Within PET-OMat-S (machine-learned potential), 1T'-tantalum ditelluride is found to have an average volume per atom of 28 Å3/atom. When it is measured, the volume is 26.32 Å³/atom (diffraction). The (110) surface of Sn2S3Se in Imm2 (5.2 Å film) was studied in PW91, where its EA equals 4.5 eV.